Task: estimate the SCAN result for InIr2O6 (space group P21/m).
Answer: largest atom-resolved magnetic moment 0.20 Bohr magnetons, J_s 0.00 T and magnetic energy difference ΔE = E_other − E_FM (lowest-energy other order) -5 meV per magnetic atom

Q: What does r2SCAN give for Pb2CdRuO6 (space group C2/m)?
A: The largest atom-resolved magnetic moment is 1.18 Bohr magnetons, the J_s is 0.17 T, the absolute spin polarisation at the Fermi level is 99 % and the magnetic energy difference ΔE = E_other − E_FM (lowest-energy other order) is 11 meV per magnetic atom.

Q: What does r²SCAN+U give for Pb2MnTeO6 (space group Fm-3m)?
A: The largest atom-resolved magnetic moment is 4.17 Bohr magnetons, the J_s is 0.00 T and the magnetic energy difference ΔE = E_other − E_FM (lowest-energy other order) is -40 meV per magnetic atom.

Q: What does r²SCAN+U give for InV2O5 (space group Cmcm) (remark: the magnetic order is undecided)?
A: The largest atom-resolved magnetic moment is 1.17 Bohr magnetons, the J_s is 0.36 T, the absolute spin polarisation at the Fermi level is 100 % and the magnetic energy difference ΔE = E_other − E_FM (lowest-energy other order) is 2 meV per magnetic atom.

Task: estimate the r2SCAN result for Fe2CoAl4 (space group C2/m).
Answer: largest atom-resolved magnetic moment 2.18 Bohr magnetons, J_s 0.00 T, absolute spin polarisation at the Fermi level 0.00 % and magnetic energy difference ΔE = E_other − E_FM (lowest-energy other order) -56 meV per magnetic atom

Q: What does r2SCAN give for HfVAs (space group I4/mmm)?
A: The largest atom-resolved magnetic moment is 0.93 Bohr magnetons, the J_s is 0.00 T, the absolute spin polarisation at the Fermi level is 0.00 % and the magnetic energy difference ΔE = E_other − E_FM (lowest-energy other order) is -19 meV per magnetic atom.

Q: What does r²SCAN+U give for Ca2MnF6 (space group P-3m1)?
A: The largest atom-resolved magnetic moment is 4.37 Bohr magnetons, the J_s is 0.00 T and the magnetic energy difference ΔE = E_other − E_FM (lowest-energy other order) is -4 meV per magnetic atom.

When CaIrO3 (Cmcm) is measured, the saturation moment per atom is 0.008 μB (polycrystal, 5 K, SQUID magnetometry).
Task: estimate the r2SCAN result for CaIrO3 (space group Pnma) (remark: the magnetic order is undecided).
Answer: largest atom-resolved magnetic moment 0.47 Bohr magnetons, J_s 0.20 T, absolute spin polarisation at the Fermi level 85 % and magnetic energy difference ΔE = E_other − E_FM (lowest-energy other order) 16 meV per magnetic atom